Task: estimate the r²SCAN+rVV10 result for BaAs3 [C2/m, monoclinic].
Answer: average volume per atom 27.4 Å^3/atom

Q: What does r2SCAN give for NaAgF2 [Fd-3m, cubic]?
A: The average volume per atom is 13.5 Å^3/atom.

Task: estimate the r²SCAN+rVV10 result for NaMnCrTe2 [I-4m2, tetragonal].
Answer: average volume per atom 26.3 Å^3/atom

Task: estimate the PBE result for Li4Ba [I4/mmm].
Answer: average volume per atom 30.7 Å^3/atom
In experiments on Li4Ba (P63/mmc), the volume is 30.88 Å³/atom (293 K, diffraction).

Task: estimate the r²SCAN+U result for KCoO2 [P21/c].
Answer: average volume per atom 16.3 Å^3/atom
In experiments on KCoO2 (P4/nmm), the volume is 14.36 Å³/atom (diffraction).

Task: estimate the r2SCAN result for Au2P5 [C2/m, monoclinic].
Answer: average volume per atom 19.7 Å^3/atom

Q: What does r²SCAN+rVV10 give for CsMoCl4 [Cmcm, orthorhombic]?
A: The average volume per atom is 31.5 Å^3/atom.

Q: What does PBE give for ScVO3 [Pnma]?
A: The average volume per atom is 10.3 Å^3/atom.

Q: What does r2SCAN give for Mn2RhAl [I4/mmm, tetragonal]?
A: The average volume per atom is 14.0 Å^3/atom.

Task: estimate the PBE result for Na4SiSe4 [P-42_1c, tetragonal].
Answer: average volume per atom 26.4 Å^3/atom
As measured, Na4SiSe4 (Pnma) has a volume of 25.83 Å³/atom (294 K, diffraction).

Task: estimate the r²SCAN+rVV10 result for HgPt2I6 [P1, triclinic].
Answer: average volume per atom 33.7 Å^3/atom

Task: estimate the r²SCAN+rVV10 result for KSrCl3 [Cmcm, orthorhombic].
Answer: average volume per atom 29.7 Å^3/atom

Task: estimate the PBE result for YCdGe [P-62m, hexagonal].
Answer: average volume per atom 22.6 Å^3/atom

Q: What does r²SCAN+rVV10 give for Cs2HgSe2 [Pbam, orthorhombic]?
A: The average volume per atom is 40.0 Å^3/atom.
In experiments on Cs2HgSe2 (Pbam), the volume is 39.83 Å³/atom (100 K, diffraction).

Q: What does r²SCAN+D4 give for (SF2)(CSOF4) [P1, triclinic]?
A: The average volume per atom is 16.1 Å^3/atom.

Task: estimate the r2SCAN result for CeRu2B2 [Fddd].
Answer: average volume per atom 14.7 Å^3/atom
Measurements on CeRu2B2 (F222) find a volume of 14.73 Å³/atom (diffraction).

Q: What does r2SCAN give for KPrBi6 [Fm-3m]?
A: The average volume per atom is 31.4 Å^3/atom.

Task: estimate the PBE result for Hf2ZnGa5 [P4/mmm, tetragonal].
Answer: average volume per atom 17.0 Å^3/atom

Q: What does r2SCAN give for V4Zn5 [I4/mmm, tetragonal]?
A: The average volume per atom is 13.7 Å^3/atom.
Experimentally, it has a volume of 14.22 Å³/atom (diffraction).

Task: estimate the r2SCAN result for Sr2Ti2Sb2OF2 [I4/mmm, tetragonal].
Answer: average volume per atom 19.8 Å^3/atom

Q: What does r²SCAN+U give for KFe2SbO5 [P2/c, monoclinic]?
A: The average volume per atom is 15.1 Å^3/atom.

Q: What does PBEsol give for V4Sb2H [I4/mmm, tetragonal]?
A: The average volume per atom is 14.3 Å^3/atom.

Task: estimate the r²SCAN+U result for Co3F10 [P-1, triclinic].
Answer: average volume per atom 12.9 Å^3/atom

Task: estimate the r2SCAN result for Lu2HgS4 [Fd-3m, cubic].
Answer: average volume per atom 24.3 Å^3/atom